A 2D slab of In<sub>6</sub>TeS<sub>5</sub> (-0.75% uniaxial strain along a shortest lattice vector) was studied in GGA-PBEsol, where its strain-induced change in total energy equals 0.482 meV atom⁻¹ and its σ<sub>2D</sub> (uniaxial, tensile positive) equals -0.409 N/m.

In<sub>4</sub>P<sub>3</sub>As in R3m (+2.25% shear strain between [1-100] and [0001]) was studied in GGA-PBEsol, where its calculated smallest direct gap equals 0.180 eV.

ZrMoN2 in P-6m2 (+0.5% biaxial strain in the (0001) plane) was studied in GGA-PBEsol, where its electronic DOS in a window of about ±0.2 eV centered on the Fermi energy equals 0.260 states/eV per atom, its avg. Fermi velocity v<sub>F</sub> equals 2.491 10⁵ m/s, its strain-induced change in total energy equals 0.832 meV atom⁻¹ and its mean biaxial stress (tension positive) equals 2.952 GPa.

Within SevenNet-0 (machine-learned potential), Sr<sub>2</sub>TiNbO<sub>6</sub> in P4/mmm is found to have an atomic volume of 13.0 Å3/atom.

Within RPBE, NaCl-type zinc(II) selenide is found to have an electronic DOS in a window of about ±0.2 eV centered on the Fermi energy of 0.271 states/eV per atom and an avg. Fermi velocity v<sub>F</sub> of 4.592 10⁵ m/s.

Within PBEsol+D3(BJ), alpha-stannous oxide in P4/nmm (-1.5% biaxial strain in the (001) plane) is found to have a calculated energy gap of 0.00 eV. When unstrained SnO (P4/nmm) is measured, the band gap is 0.7 eV (indirect, approximate).

Within GGA-PBEsol, ZrFeH<sub>2</sub> in Cmcm is found to have a magnetization M of 0.00 μB per atom.

Within GGA-PBEsol, Zr<sub>2</sub>InC MAX phase (+1.5% biaxial strain in the (0001) plane) is found to have an electronic DOS in a window of about ±0.2 eV centered on the Fermi energy of 0.289 states/eV per atom, a strain-induced change in total energy of 6.617 meV atom⁻¹ and a mean biaxial stress (tension positive) of 4.275 GPa.

YIn<sub>2</sub>GaO<sub>6</sub> in R3 was studied in r²SCAN, where its m<sub>e</sub>* equals 0.28 m_e.

MgGa<sub>2</sub>GeN<sub>4</sub> in Pmm2 (+1% biaxial strain in the (001) plane) was studied in GGA-PBEsol, where its softest optical mode frequency at q = 0 (negative if unstable) equals 142.2 cm⁻¹.

Within rev-vdW-DF2, SnGeSe2 in Cmc21 is found to have a formation energy per atom of -0.34 eV/atom.

Within GFN1-xTB (tight binding), Si4Ge3C in P-43m (+2% uniaxial strain along [111]) is found to have an atomic volume of 19.7 Å3/atom.

In<sub>4</sub>GaAlN<sub>6</sub> in P3m1 was studied in PET-OMat-S (machine-learned potential), where its isotropic shear modulus μ (Hill approximation) equals 66.13 GPa, its isotropic Young's modulus in the Voigt–Reuss–Hill (VRH) scheme equals 170.3 GPa, its elastic constant C<sub>11</sub> equals 222.9 GPa, its elastic constant C<sub>12</sub> equals 89.67 GPa, its elastic constant C<sub>13</sub> equals 78.97 GPa and its elastic constant C<sub>33</sub> equals 262.6 GPa.

Within PBEsol+D3(BJ), MgZnSe<sub>2</sub> in R3m (at 4.5 GPa) is found to have a calculated smallest direct gap of 1.930 eV.

Within rVV10, SnHgSeTe in Pm (-1.6% biaxial strain in the (100) plane) (remark: doubtful: the k-mesh, or the interpolation on it, may be too coarse) is found to have an electronic DOS in a window of about ±0.2 eV centered on the Fermi energy of 0.417 states/eV per atom.

Mn<sub>2</sub>Co<sub>3</sub>Pt<sub>3</sub> in P-4m2 was studied in MACE-MPA-0 (machine-learned potential), where its isotropic shear modulus μ (Hill approximation) equals 93.57 GPa, its isotropic Young's modulus in the Voigt–Reuss–Hill (VRH) scheme equals 243.3 GPa, its elastic constant C<sub>11</sub> equals 277.8 GPa, its elastic constant C<sub>12</sub> equals 171.8 GPa, its elastic constant C<sub>13</sub> equals 158.8 GPa and its elastic constant C<sub>33</sub> equals 293.3 GPa.

Hf<sub>2</sub>ZrO<sub>6</sub> in Immm (at 9 GPa) was studied in r²SCAN, where its unit-cell parameter a equals 3.536 Å, its b equals 5.001 Å, its cell length c equals 10.61 Å, its density equals 9.634 g cm⁻³, its avg. NN distance r<sub>NN</sub> equals 2.159 Å and its d<sub>min</sub>(O–first shell) equals 2.156 Å.

Within PBE+U, Cd<sub>4</sub>Co<sub>6</sub>MoO<sub>16</sub> in Fmm2 is found to have a formation energy per atom of -1.37 eV/atom.

Within rev-vdW-DF2, SnReS<sub>2</sub>Se<sub>2</sub> in P3m1 is found to have an electronic DOS in a window of about ±0.2 eV centered on the Fermi energy of 0.445 states/eV per atom, a spin polarisation near the Fermi level of 52.11 % and a maximum local spin moment of 0.830 μ_B.

Within GGA-PBEsol, Ga<sub>3</sub>AlP<sub>2</sub>As<sub>2</sub> in I2<sub>1</sub>2<sub>1</sub>2<sub>1</sub> is found to have an energy relative to the ordered Pmm2 structure of 0.378 meV atom⁻¹.

Na2Cd3Te4 in P-43m was studied in AM05, where its atomic volume equals 33.7 Å3/atom.

cubic KCaWNbO6 in #216 was studied in GGA-PBE, where its electronic DOS in a window of about ±0.2 eV centered on the Fermi energy equals 0.243 states/eV per atom.

chalcopyrite copper indium diselenide in I-42d was studied in WC, where its atomic volume equals 24.8 Å3/atom. Experiment gives it a volume of 24.26 Å³/atom (diffraction).

NaSnP in P6<sub>3</sub>mc was studied in GGA-PBEsol, where its formation energy per atom equals -0.32 eV/atom.

2H-SiC in P63mc (started as wurtzite) was studied in HSEsol, where its calculated smallest direct gap equals 4.999 eV. When SiC (cubic, F-43m) is measured, the smallest direct gap is 6.0 eV (300 K).

hafnium disilicide (HfSi<sub>2</sub>) in P6/mmm was studied in GGA-PBEsol, where its atomic volume equals 16.0 Å3/atom. Experiment gives HfSi2 (Cmcm) a volume of 16.23 Å³/atom (diffraction).

Within GGA-PBE, AuCu<sub>7</sub>O<sub>4</sub> in P2/m (remark: doubtful: the gap is so narrow that the bands may be inverted) is found to have a m<sub>e</sub>* of 1.33 m_e.

Within LDA, Na<sub>3</sub>TaNb<sub>2</sub>O<sub>9</sub> in Amm2 is found to have a formation energy per atom of -2.95 eV/atom.

ZrPtSi<sub>2</sub> in Pmn2<sub>1</sub> was studied in GGA-PBEsol, where its distance from Zr to its farthest first-shell neighbor equals 3.522 Å.

Na<sub>2</sub>Mn<sub>2</sub>Nb<sub>4</sub>O<sub>13</sub> in C2/m was studied in r²SCAN, where its magnetization M equals 0.00 μB per atom.

Within LDA, Na3H6TaO7 in R3 (+2.4% biaxial strain in the (0001) plane, other dimensions held) (remark: doubtful) is found to have a hole eff. mass (directional harmonic avg.) of 5.385 m_e.

RuRhCo<sub>2</sub>Al<sub>4</sub> in Pmm2 was studied in GGA-PBEsol, where its atomic volume equals 12.3 Å3/atom.